According to GGA-PBEsol, AsBa3N (space group Pm-3m, cubic) (under uniaxial strain of +1% in the [111] direction) (remark: without LO-TO splitting) has a highest optical phonon frequency at Γ of 119 cm^-1.
According to r²SCAN, ordered Mg0.75Hg0.25O (space group P2/m, monoclinic) has an elastic-constant Debye temperature T_D of 483.8 K.
At the GGA-PBE level, Ir2O8TaW (space group Cmm2, orthorhombic) shows a density of electronic states g(E) within roughly 0.4 eV on either side of the Fermi level of 0.271 states/eV per atom.
According to GGA-PBE, Y2Ni3PCl (space group R3m) (+1% uniaxial strain along [0001]) has a theoretical band gap E_g of 0.00 eV.
According to GGA-PBEsol, CCa2LaP (space group P4mm, tetragonal) has a density of electronic states g(E) within roughly 0.2 eV on either side of the Fermi level of 0.111 states/eV per atom.
According to GGA-PBEsol, hcp Ni (space group P63/mmc, hexagonal) ((0001) biaxial strain, ε = -1.5%) (remark: without LO-TO splitting) has a highest optical phonon frequency at Γ of 307 cm^-1.
At the PBE+D3(BJ) level, NbSSe (space group P-6m2) shows a mass density of 5.678 g/cm3, a mean nearest-neighbor separation of 2.529 angstrom, a unit-cell parameter a of 3.358 angstrom, a lattice constant c of 12.21 angstrom and a mean bond length between the Nb site and its 6 nearest neighbours of 2.529 angstrom.
According to GGA-PBE, Bi2CuMg4Sb3 (space group Pm, monoclinic) has a mass density of 5.230 g/cm3, a mean nearest-neighbor separation of 2.793 angstrom, a unit-cell parameter a of 7.453 angstrom, a cell length b of 4.676 angstrom, a lattice constant c of 8.632 angstrom and an interaxial angle β in the conventional cell of 94.89 deg.
At the GGA-PBEsol level, Heusler Ag2InLi shows an atomic volume of 17.2 Å³/atom. Experiment gives it a volume of 17.72 Å³/atom (diffraction).
At the GGA-PBEsol level, HfMo2TaZr2 (space group Imm2, orthorhombic) (under biaxial strain of +3% in the (001) plane, other dimensions fixed) shows a mean nearest-neighbor separation of 2.848 angstrom, a shortest bond length from Zr to its first coordination sphere of 2.752 angstrom and a distance from zirconium to the furthest atom in its first coordination sphere of 3.253 angstrom.
According to GGA-PBEsol, LaNi2Zn (space group P63/mmc, hexagonal) ((0001) biaxial strain, ε = -1.2%) has a unit-cell parameter a of 5.132 angstrom, a lattice constant c of 16.36 angstrom, a mass density of 8.593 g/cm3, a mean nearest-neighbor separation of 2.599 angstrom, a shortest bond length from La to its first coordination sphere of 2.878 angstrom and a distance from lanthanum to the furthest atom in its first coordination sphere of 3.352 angstrom.
At the revPBE level, K6Se4Zn (space group P63mc, hexagonal) shows a theoretical band gap E_g of 2.02 eV.